First-principles data

Compound & Symmetry & System & Theory & Remark & Result & experiment \\
\hline
LiZr2S4 & C2/m & -3.6% isotropic strain within the (100) plane & vdW-DF-cx & - & average DOS within approximately ±0.2 eV of the Fermi level 0.288 states/eV per atom & - \\
AlNbAs2Br2 & - & atomically thin sheet & HSE06@PBE & doubtful & VBM depth below vacuum 5.52 eV & - \\
Pr2CuO4 & I4/mmm & -1% uniaxial strain along [100] & PBEsol & doubtful: the cells may be in different spin or electronic states, so their differences needn't come from the stated change & average DOS within approximately ±0.2 eV of the Fermi level 1.769 states/eV per atom & - \\
ScInN2 & P4/mmm & - & LDA & - & bulk modulus 210 GPa & - \\
GeIn2S2Te2 & I-4m2 & - & HSE06 & - & calculated bandgap 0.00 eV & - \\
TiSiO4 & Cmmm & -2.25% uniaxial strain along [100] & r2SCAN0 & - & calculated bandgap 3.77 eV & - \\
LiNbSe3 & C2/m & - & SevenNet-l3i5 (machine-learned potential) & doubtful: it relaxed to a cell whose proportions differ from the given one's by over 8% & lowest q = 0 optical phonon frequency ν_opt (minus sign if imaginary) 29.80 1/cm & - \\
In & I4/mmm & at 4 GPa & PBE & - & volume per atom 25.2 Å³/atom & In (I4/mmm) at ambient pressure: volume 26.02 Å³/atom (diffraction) \\